{"compound": "cubic Ga3Te", "space_group": "Fm-3m", "method": "DFT (LDA)", "mass density [g/cm^3]": 6.741, "avg. NN distance r_NN [Å]": 2.998, "unit-cell parameter a [Å]": 6.923, "average distance from the Ga site to its 8 nearest neighbors [Å]": 2.998}
{"compound": "trigonal Ga4TeSe2S", "space_group": "P3m1", "method": "DFT (LDA)", "remark": "doubtful: the gap is so narrow that the bands may be inverted", "electron effective mass m* [m₀]": 0.10}
{"compound": "rhombohedral Ba2Au3Sb3O8", "space_group": "R32", "method": "MACE-MPA-0 (machine-learned potential)", "remark": "without LO-TO splitting", "maximum zone-center phonon frequency (no LO-TO splitting) [1/cm]": 347}
{"compound": "diopside (CaMgSi2O6)", "space_group": "C2/c", "system": "+2% biaxial strain in the (001) plane", "method": "rigid-ion Morse (force field)", "volume [Å³ per atom]": 12, "lab value": "unstrained CaMgSi2O6 (C2/c): volume 10.98 Å³/atom (diffraction)"}
{"compound": "rhombohedral SiGe", "space_group": "R-3m", "method": "PET-OMat-S (machine-learned potential)", "lowest zone-center optical phonon frequency (negative if imaginary) [1/cm]": 82.51}
{"compound": "rhombohedral CsLuS2", "space_group": "R-3m", "method": "revPBE+D3(BJ)", "hole conductivity effective mass (directional harmonic mean) [m₀]": 0.526}
{"compound": "Mg2CdZnO4", "space_group": "P4/mmm", "system": "at 3 GPa", "method": "DFT-PBEsol", "volume [Å³ per atom]": 10}
{"compound": "rhombohedral MgCdS2", "space_group": "R-3m", "system": "(0001) biaxial strain, ε = +0.75%", "method": "PBE0@PBE", "computed minimum vertical band gap [eV]": 3.156}